{"formula": "Na3NbO8", "sg": "I-42m", "case": "+2% biaxial strain in the (001) plane, other dimensions held", "xc": "HSE06@PBE", "calculated direct band gap [eV]": 5.086}
{"formula": "wurtzite MgTe", "case": "-1.5% equibiaxial strain in (10-10)", "xc": "GGA-PBE", "calculated direct band gap [eV]": 2.374, "observed": "unstrained MgTe (β, wurtzite, P63mc): band gap 3.49 eV (direct)"}
{"formula": "GeS", "sg": "R3m", "case": "+0.75% biaxial strain in the (0001) plane", "xc": "GGA-PBEsol", "calculated direct band gap [eV]": 0.219, "observed": "unstrained GeS (Pnma): smallest direct gap 1.6 eV (single crystal, room-temperature absorption)"}
{"formula": "CsNbF6", "sg": "R-3, No. 148", "xc": "GW (G₀W₀@PBE)", "calculated direct band gap [eV]": 9.702}
{"formula": "AlBN2", "sg": "P3m1", "xc": "GGA-PBEsol", "calculated direct band gap [eV]": 4.956}
{"formula": "paraelectric LiNbO3", "sg": "R-3c, No. 167", "case": "+3% [1-100] uniaxial strain", "xc": "optB88-vdW", "calculated direct band gap [eV]": 2.507, "observed": "unstrained LiNbO3 (R3c): smallest direct gap 3.9 eV (single crystal, 298 K, direct transition)"}
{"formula": "zinc-blende BeS", "xc": "GW (G₀W₀@PBE)", "calculated direct band gap [eV]": 7.161}
{"formula": "SnPbCd2Zn4Te8", "sg": "Pm, No. 6", "case": "-2.4% equibiaxial strain in (010)", "xc": "r²SCAN", "calculated direct band gap [eV]": 1.469}
{"formula": "AgBiSeTe", "sg": "R3m, No. 160", "xc": "PBE+D3(BJ)", "calculated direct band gap [eV]": 0.844}
{"formula": "MgZnSn4O10", "sg": "Amm2", "case": "-2% biaxial strain in the (001) plane", "xc": "GGA-PBEsol", "calculated direct band gap [eV]": 1.546}
{"formula": "Al2AsSb", "sg": "R3m", "xc": "mBJ", "calculated direct band gap [eV]": 1.058}
{"formula": "BAl5N6", "sg": "R3, No. 146", "xc": "GGA-PBEsol", "calculated direct band gap [eV]": 4.269}
{"formula": "InS", "sg": "P6_3/mmc, No. 194", "case": "initial space group P63/mmc", "xc": "GW (G₀W₀@PBE)", "calculated direct band gap [eV]": 1.518, "observed": "InS (β, orthorhombic): smallest direct gap 2.58 eV"}
{"formula": "Ge9Si5", "sg": "R3m", "xc": "GFN1-xTB (tight binding)", "calculated direct band gap [eV]": 0.719}
{"formula": "Na5Cl3I2", "sg": "C2/m", "case": "+1% biaxial strain in the (001) plane, other dimensions held", "xc": "HSE06@PBE", "calculated direct band gap [eV]": 4.405}
{"formula": "trigonal Te", "sg": "P3121", "case": "+1% biaxial strain in the (0001) plane", "xc": "GGA-PBE", "calculated direct band gap [eV]": 0.269, "observed": "unstrained Te (hexagonal, P3121): band gap 0.32 eV (electrical conductivity)"}
{"formula": "In4TeSeS2", "sg": "P3m1, No. 156", "xc": "PBEsol+D3(BJ)", "remark": "doubtful: the gap is so narrow that the bands may be crossed or inverted", "calculated direct band gap [eV]": 0.088}
{"formula": "CuAu-I AlGaAs2", "case": "ε = +1% along [100], all other strain components zero", "xc": "HSE", "calculated direct band gap [eV]": 1.986}
{"formula": "BeMg3Hg3Se7", "sg": "R3m", "xc": "PBEsol+D3(BJ)", "calculated direct band gap [eV]": 0.275}
{"formula": "MgZn2O3", "sg": "P3m1", "case": "+0.75% biaxial strain in the (0001) plane", "xc": "PBE0@PBE", "calculated direct band gap [eV]": 3.613, "observed": "MgZn2O3 (alloy, P63mc): band gap 3.99 eV (film, optical transmission)"}
{"formula": "CsK3Cl4", "sg": "Pm-3m, No. 221", "case": "-1.6% equibiaxial strain in (001)", "xc": "HSE", "calculated direct band gap [eV]": 5.823}
{"formula": "K3Cl2I", "sg": "P-6m2, No. 187", "xc": "HSE06@PBE", "calculated direct band gap [eV]": 4.456}
{"formula": "Cd2HgSSe2", "sg": "I-4m2, No. 119", "xc": "PBE0", "calculated direct band gap [eV]": 1.576}
{"formula": "ScAgS2", "sg": "R3m, No. 160", "xc": "GGA-PBEsol", "calculated direct band gap [eV]": 1.804}